| crystal | space group | case | method | remark | result | experiment |
|---|---|---|---|---|---|---|
| Cs3SO4F | P-43m | - | DFT-HSE06 | without LO-TO splitting | highest zone-center phonon frequency 1109 cm⁻¹ | - |
| In4NAs3 | P3m1 | - | DFT-r2SCAN | - | lattice constant a 4.127 Å; lattice constant c 13.58 Å; density 5.786 g/cm³; mean distance to the nearest neighbour 2.460 Å; shortest distance from In to its first shell of neighbours 2.164 Å; longest distance from In to its first shell of neighbours 2.650 Å | - |
| BaCd2 | P6/mmm | - | DFT-PBEsol | - | density 6.568 g/cm³; mean distance to the nearest neighbour 3.182 Å; lattice constant a 5.166 Å; lattice constant c 3.962 Å; mean distance from the Cd site to its 3 nearest neighbours 2.982 Å | - |
| Cu4TiS4 | I-42m | - | DFT-PBEsol | without LO-TO splitting | highest zone-center phonon frequency 448 cm⁻¹ | - |
| 1T-vanadium disulfide | - | ε_[11-20] = +1.2%, uniaxial | rVV10 | without LO-TO splitting | highest zone-center phonon frequency 390 cm⁻¹ | unstrained VS2 (P-3m1): highest zone-centre phonon = 390 cm⁻¹ (powder, 5 K, far-infrared absorption in a CsI pellet) |
| PdCd2Ga | Fmmm | on the lattice of PdAu2Ga | DFT-r2SCAN | - | mean distance to the nearest neighbour 2.708 Å; mean distance from the Cd site to its first shell of neighbours 2.881 Å | - |
| tantalum monoxide | R-3m | - | SOGGA | - | density of states within about 0.2 eV of the Fermi level 0.422 states/eV per atom; mean Fermi velocity 7.910 10⁵ m/s | - |
| KRb3Br2Cl2F4 | Amm2 | - | DFT (LDA) | - | computed band gap 2.28 eV | - |